DFT results

MoZrN2 (P-6), Pb-for-Zr substitution (3-fold site), x_Pb = 16.7%; MS2; near-Fermi-level density of states (DOS, window half-width ≈ 0.4 eV): 0.344 states/eV per atom
pentatantalum trisilicide (Fmmm), Sb-for-Si substitution (9-fold site), 1/12 substitution; PBEsol; near-Fermi-level density of states (DOS, window half-width ≈ 0.4 eV): 0.396 states/eV per atom
SnGe3 (P3m1); vdW-DF-cx; near-Fermi-level density of states (DOS, window half-width ≈ 0.4 eV): 0.090 states/eV per atom
Mo3NbS7Se (P3m1); GFN1-xTB (tight binding) (remark: doubtful: it relaxed to a cell whose proportions differ from the given one's by over 8%); near-Fermi-level density of states (DOS, window half-width ≈ 0.4 eV): 0.270 states/eV per atom
Ti5CN4 (C2/m), neutral Ti vacancy (next to 6 N), 30-atom cell; PBEsol; near-Fermi-level density of states (DOS, window half-width ≈ 0.4 eV): 0.302 states/eV per atom
Si2CGe (R3m), As-for-Ge substitution, 1/7 substitution; PBE; near-Fermi-level density of states (DOS, window half-width ≈ 0.4 eV): 0.226 states/eV per atom
Sn2HfTe5Se, nanosheet; PBE; near-Fermi-level density of states (DOS, window half-width ≈ 0.4 eV): 0.312 states/eV per atom
manganese ditelluride (Pa-3); r2SCAN (remark: not the ground state); near-Fermi-level density of states (DOS, window half-width ≈ 0.4 eV): 0.573 states/eV per atom; spin polarization near the Fermi level: -20.58 %; highest spin moment of any atom: 3.261 μ_B [experiment: ordered moment 4.28 μB (for Mn, at 4 K)]
Sn2Ta2S6TeSe (P3m1); rVV10; near-Fermi-level density of states (DOS, window half-width ≈ 0.4 eV): 0.371 states/eV per atom
Ni5PtMn2 (P4/mmm), Cu-for-Ni substitution (next to 4 Mn and 8 Ni), x_Cu = 20%; PBEsol; near-Fermi-level density of states (DOS, window half-width ≈ 0.4 eV): 0.913 states/eV per atom; spin polarization near the Fermi level: 21.16 %; total spin magnetic moment of the cell: 8.743 μ_B; highest spin moment of any atom: 3.281 μ_B
Al3CoTi2 (Pmm2), neutral vacant Al site (site 2 of 6), 48-atom supercell; PBEsol; near-Fermi-level density of states (DOS, window half-width ≈ 0.4 eV): 0.800 states/eV per atom; spin polarization near the Fermi level: -0.65 %; total spin magnetic moment of the cell: 2.832 μ_B; highest spin moment of any atom: 0.904 μ_B
TiNiSi2 (P4/mmm), neutral Si-on-Ni antisite, 32-atom cell; PBE; near-Fermi-level density of states (DOS, window half-width ≈ 0.4 eV): 0.477 states/eV per atom
Mo3C2P (R32), Te-for-C substitution, 1/8 substitution; PBE; near-Fermi-level density of states (DOS, window half-width ≈ 0.4 eV): 0.394 states/eV per atom
Al3Ta2Sc2 (Cmmm), neutral Ta-on-Sc antisite defect, 28-atom supercell; PBEsol; near-Fermi-level density of states (DOS, window half-width ≈ 0.4 eV): 0.560 states/eV per atom
Sn2SiGe3 (P3m1), neutral Sn vacancy (site 2 of 2), 24-atom cell; PBEsol; near-Fermi-level density of states (DOS, window half-width ≈ 0.4 eV): 0.291 states/eV per atom
4H-Ag (P63/mmc), Pt substituting for Ag (site 2 of 2), 1 in 36; PBE; near-Fermi-level density of states (DOS, window half-width ≈ 0.4 eV): 0.298 states/eV per atom